First-principles data

Crystal	Symmetry	Case	Method	Remark	Result	experimental value
LiAlTi₂O₆	Pmm2	lattice parameters set to LiAlZr₂O₆ values	DFT-PBE	doubtful: the cells may differ in a second way, such as a distortion that only some of them made, so their differences needn't come from the stated change	effective mass of electrons 2.30 m₀	-
Rb₃K₃Au₂O₂	P4̄m2	-	DFT-PBE	doubtful: the gap is so narrow that the bands may be inverted	effective mass of electrons 0.33 m₀	-
tetragonal BiOI	P4/nmm	-	GW (G0W0@LDA)	-	calculated minimum direct band gap 2.845 eV	smallest direct gap 1.94 eV (298 K, optical absorption)
LuScSi₂O₇	C2	+1.2% (100) biaxial strain	DFT-PBEsol	-	cell volume per atom 12 Å³/atom	-
α-CsCl	-	-	PBE+D3(BJ)	-	cell volume per atom 35 Å³/atom	volume 34.84 Å³/atom (diffraction)
ordered Sc₀.₆Al₀.₄N	R3̄m	under +3% shear between [11̄00] and [0001]	DFT-PBEsol	-	effective mass of electrons 0.32 m₀	-
GeSb₂Se₄	-	2D form	DFT (LDA)	doubtful	vacuum work function 5.1 eV	-
InAlN2	P3m1	+4.5% biaxial strain in the (0001) plane, other dimensions held	PET-OMat-S (machine-learned potential)	-	strain energy Es 52.02 meV per atom; mean in-plane stress σ∥ (positive = tensile) 12.69 GPa	-
Cr₃MnSe₄	P2/m	+3.6% [100] uniaxial strain	RPBE	-	D(E) averaged from about 0.2 eV below to about 0.2 eV above EF 0.710 states/eV per atom; electron spin polarization in an energy window around EF -17.19 %; largest on-site spin moment 3.767 μB	-
TlH	Fm-3m	-	DFT-PBE	-	D(E) averaged from about 0.2 eV below to about 0.2 eV above EF 0.241 states/eV per atom; average electron speed at the Fermi level 11.30 10⁵ m/s	-
Fe₂CoPt₃Ni₂	Pmm2	-	DFT-PBE	-	magnetic moment per atom 1.3 μ_B/atom	-
Na₆O₂BrI	P4/mmm	+0.5% (100) biaxial strain	MACE-MPA-0 (machine-learned potential)	-	strain energy Es 0.219 meV per atom; mean in-plane stress σ∥ (positive = tensile) 0.332 GPa	-
MgSnSe₂	P4/nmm	-	rVV10	doubtful: the gap is so narrow that the bands may be inverted	direction-averaged hole mass mh (harmonic mean) 0.341 m₀	-
BiSb3Se2Te4	-	sheet	DFT (LDA)	-	VBM depth below vacuum 5.4 eV	-
Cd₄SSeTe₂	Pm	-3% (001) biaxial strain	DFT-PBEsol	-	lattice parameter along the a axis 6.984 Å; length of lattice vector b 4.268 Å; lattice constant c 7.865 Å; ρ_calc 5.779 g/cm3; avg. NN distance rNN 2.604 Å; shortest bond length from Te to its first coordination sphere 2.741 Å	-
Mg₂LaTe₃F	P6̄m2	(0001)-plane biaxial strain: +2.4%, cell clamped out of plane	DFT-PBE	-	calculated electronic band gap 1.4 eV	-